First-principles data

Crystal & Space group & System & expt. & Theory & Remark & Result \\
\hline
B2GeO6Pb & R-3, rhombohedral & - & - & vdW-DF2 & without LO-TO splitting & highest optical phonon frequency at Γ 1120 cm-1 \\
AuCuMgSn & F-43m, cubic & same cell size and shape as MgNiCuSn & - & DFT (PBEsol) & - & lowest ω_opt(Γ) (< 0 if imaginary) 117.6 cm-1 \\
CaPd2Sn & R-3m, rhombohedral & - & - & DFT (PBEsol) & - & ΔE_f -0.71 eV atom⁻¹ \\
Cu2NiS4Si & I-42m, tetragonal & - & - & DFT (r2SCAN) & not the ground state & density of states within about 0.2 eV of the Fermi energy 0.488 states/eV per atom; spin polarisation near the Fermi level -47.94 %; largest single-site spin moment (m_max) 1.140 μB \\
Cu2In2NiPdZr2 & P-4m2, tetragonal & - & - & hybrid DFT (HSE06) & - & density of states within about 0.2 eV of the Fermi energy 0.285 states/eV per atom \\
MoAlB MAB phase & Cmcm & - & resistivity 64 μΩ cm (single crystal, 300 K) & DFT (PBEsol) & - & room-temperature resistivity 20.5 uOhm cm \\
MoTi5 & P-3m1, trigonal & - & - & DFT (r2SCAN) & - & mean atomic volume 16.6 Å³ per atom \\
K2HfF4BrCl & Cm & - & - & hybrid DFT (HSE06) & - & calculated direct band gap 6.745 eV \\
AgLiS & Cmme, orthorhombic & - & - & MACE-MPA-0 (machine-learned potential) & without LO-TO splitting & highest optical phonon frequency at Γ 335 cm-1 \\
Gd2Co2Si3Ge3 & C2 & - & - & DFT (PBEsol) & - & crystallographic density D_x 7.473 g/cm^3; mean NN distance 2.377 Å; unit-cell edge length a 5.855 Å; b 9.515 Å; unit-cell parameter c 5.860 Å; conventional-cell β 90.48 deg \\
AlKMo2O8 & P-3m1, trigonal & - & - & hybrid DFT (HSE06) & - & mean atomic volume 16.1 Å³ per atom \\
Hf2N6NbTi3 & P-3m1, trigonal & - & - & PET-MAD-S 1.6 (machine-learned potential) & - & lowest ω_opt(Γ) (< 0 if imaginary) 78.60 cm-1 \\
AgCdCuS4Sn & I-4, tetragonal & - & - & DFT (r2SCAN) & - & electron effective mass 0.09 m_0 \\
Cd2MgN4W & I-42m, tetragonal & - & - & evGW@r²SCAN & - & calculated band gap 2.39 eV \\
I6In2RbSc & R3, rhombohedral & - & - & DFT (r2SCAN) & - & mean atomic volume 46.2 Å³ per atom \\
As4NbP4Ta3 & P1, triclinic & - & - & PET-MAD-S 1.6 (machine-learned potential) & - & bulk modulus B_0 133 GPa \\